DFT results

| Compound | Space group | Case | Theory | Remark | Mean atomic volume [A^3/atom] | experimental value |
|---|---|---|---|---|---|---|
| AlB2In3Sb6 | C222, No. 21 | - | SevenNet-0 (machine-learned potential) | doubtful: it relaxed to a cell whose proportions differ from the given one's by over 8% | 28.0 | - |
| Ge3Si2Sn3 | Pmm2, No. 25 | - | PBE+D3(BJ) | - | 26.9 | - |
| PdCuNiSn | Pmn21 | - | rev-vdW-DF2 | - | 14.4 | - |
| Ca2Ge3H2Zn | Pm, No. 6 | -0.8% isotropic strain within the (100) plane | PET-OMat-S (machine-learned potential) | - | 17.7 | - |
| gold(III) sulfide | Fdd2, No. 43 | - | SevenNet-0 (machine-learned potential) | - | 22.4 | - |
| Cd2HfO6Sn | R3, No. 146 | - | SevenNet-0 (machine-learned potential) | - | 13.0 | - |
| AlN2Sc | I4_1/amd, No. 141 | - | DFT-PBEsol | - | 9.9 | - |
| Ca2HfO6Zr | P4/mmm, No. 123 | - | DFT-r2SCAN | - | 13.8 | - |
| zinc silicon nitride | R3m, No. 160 | - | DFT-PBEsol | - | 10.4 | - |
| LaAlO3 | P63/mmc | - | MACE-MPA-0 (machine-learned potential) | - | 13.8 | LaAlO3 (Pm-3m): volume 11.08 Å³/atom (diffraction) |
| Zr2CoAg | Amm2 | -1% biaxial strain in the (010) plane | DFT-PBE | - | 18.5 | - |
| F3Li2Na | I4/mmm, No. 139 | +2% uniaxial strain parallel to [001] | DFT-PBE | - | 10.3 | - |
| YPd3N2I2 | Cc | - | DFT-PBE | - | 23.2 | - |
| AlAs4Ga3 | Pmm2, No. 25 | - | DFT-PBEsol | - | 23.0 | - |
| Al5P3As2 | R3m | - | GFN1-xTB (tight binding) | - | 21.5 | - |
| silver aluminate | P3m1, No. 156 | - | MACE-MPA-0 (machine-learned potential) | - | 12.8 | AgAlO2 (P63/mmc): volume 11.09 Å³/atom (diffraction) |
| CsCl-type AgLi | - | - | DFT-PBEsol | - | 15.0 | volume 15.90 Å³/atom (diffraction) |
| LaBiAl2O6 | I-42m | - | DFT (LDA) | - | 10.5 | - |
| Ba3SrNb2O9 | P63/mmc | -1.5% biaxial strain in the (0001) plane | PET-OMat-S+D3(BJ) (machine-learned potential) | - | 16.6 | unstrained Ba3SrNb2O9 (P63/mmc): volume 16.33 Å³/atom (diffraction) |
| KInTe2 | I4/mcm | +4.5% biaxial strain in the (110) plane | DFT-PBE | - | 38.7 | unstrained KInTe2 (I4/mcm): volume 33.53 Å³/atom (diffraction) |
| CsNaSnF6 | P3m1 | - | SevenNet-l3i5 (machine-learned potential) | - | 18.8 | CsNaSnF6 (Pbcn): volume 17.40 Å³/atom (diffraction) |
| Pt3S6Se2Ta | P2/m, No. 10 | -2% isotropic strain within the (100) plane | PBE+D3(BJ) | - | 18.7 | - |
| MgO3Zn2 | I-4m2, No. 119 | +1.2% isotropic strain within the (001) plane | SevenNet-l3i5 (machine-learned potential) | - | 12.4 | - |
| Cd3MgTe4 | Cm, No. 8 | - | PET-OMat-S (machine-learned potential) | - | 35.9 | - |